lead cadmium telluride (PbCdTe2) in #12, (001)-plane biaxial strain: -1.5%; DFT-PBE; elastic strain energy: 3.526 meV per atom; mean in-plane stress σ_∥ (positive = tensile): -1.155 GPa
In3Al2As3Sb2 in #160; DFT-r2SCAN; calculated band gap E_g: 0.00 eV
SbNbO4 in P21/c; WC (remark: doubtful: it includes the strain energy of another functional's geometry); relative energy vs. the Cmmm polymorph: -166.1 meV per atom
strontium hafnium tin oxide (Sr3Hf2SnO9) in #123, +1.8% shear, axes [110] and [001]; PET-MAD-S 1.6+D3(BJ) (machine-learned potential); elastic strain energy: 1.196 meV per atom; stress in shear: 1.562 GPa
half-Heusler ScPdSb; DFT-PBE; lowest ω_opt(Γ) (< 0 if imaginary): 162.9 cm⁻¹
cubic RbCaF3; DFT-PBEsol; volume: 17.5 Å3/atom; vs lab value: volume 17.56 Å³/atom (diffraction)
lithium tantalum niobium oxide (Li2TaNbO6) in #148, P = 3 GPa; DFT-PBEsol; calculated lowest direct bandgap: 2.881 eV
Ga4AlP5 in Imm2, -3.6% biaxial strain in the (001) plane; GLLB-SC; directionally averaged hole effective mass (harmonic mean): 0.270 m_0